Pb3Ga5 in C222 by r²SCAN → N(E) within ~0.2 eV of E_F 0.416 states/eV per atom
ilmenite-type MnGeO3 in R-3, no. 148, +2.4% biaxial strain in the (0001) plane by PET-OMat-S (machine-learned potential) → total energy per atom referenced to zero strain 13.90 meV atom⁻¹, avg. in-plane stress (+ = tension) 8.231 GPa
YScAlN3 in Amm2, no. 38, at 4 GPa by GGA-PBEsol → calculated E_g 0.30 eV
Cs2Mn2ZnO4 in C2/c, no. 15 by PBE+U → length of lattice vector a 16.14 Å, b-axis length 7.085 Å, c-axis length 5.892 Å, conventional-cell β 100.4 degrees
SbAlPAs in Pmm2, no. 25 by GGA-PBEsol (remark: without LO-TO splitting) → highest optical phonon frequency at Γ 317 cm⁻¹
GaInAsSb in Pmm2, no. 25, -1% uniaxial strain along [010] by GGA-PBE → wavenumber of the lowest-lying optical phonon at the Brillouin zone centre (negative if imaginary) 49.73 cm⁻¹
VPBr, nanosheet, +2% biaxial strain in its plane by LDA (remark: doubtful: the smearing may have much effect on the result) → magnetization M 0.00 μB/atom
Hf3NbO8 in P4/mmm, no. 123 by MACE-MPA-0 (machine-learned potential) → elastic stiffness coefficient c44 51.63 GPa, Poisson's ratio ν_H in the Hill approximation 0.330, aggregate compressional wave velocity V_P 6.438 km/s, speed of sound (shear waves, polycrystal) 3.247 km/s, Θ_D (elastic) 490.0 K
Sn2Si3Ge5 in I-4m2, no. 119, -0.8% uniaxial strain along [110] by GGA-PBEsol → total energy per atom referenced to zero strain 0.446 meV atom⁻¹, σ_uniaxial (tensile > 0) -0.668 GPa
cubic perovskite BaTiO3, -4.5% biaxial strain in the (001) plane, other dimensions held by r²SCAN (remark: doubtful) → directionally averaged hole effective mass (harmonic mean) 1.082 m₀
Be2Ir4GaAl in R-3m, no. 166 by GGA-PBEsol → volume per atom 12.3 Å3/atom
Sn2PtS4Se2 in P3m1, no. 156, at 4 GPa by optB88-vdW → calculated E_g 0.00 eV
MnCo3 in P4/mmm, no. 123, +1% biaxial strain in the (001) plane by GGA-PBEsol (remark: doubtful) → N(E) within ~0.2 eV of E_F 1.125 states/eV per atom
Zr2Fe3Si in P6_3/mmc, no. 194 by GGA-PBE → length of lattice vector a 4.982 Å, c-axis length 8.041 Å
InB2AlN4 in P3m1, no. 156 by optB88-vdW → ΔE_f -0.56 eV atom⁻¹
brownmillerite Sr2In2O5 in Ima2, -0.8% uniaxial strain along [100] by r²SCAN → volume per atom 15.6 Å3/atom [expt.: unstrained Sr2In2O5 (Ima2): volume 15.46 Å³/atom (diffraction)]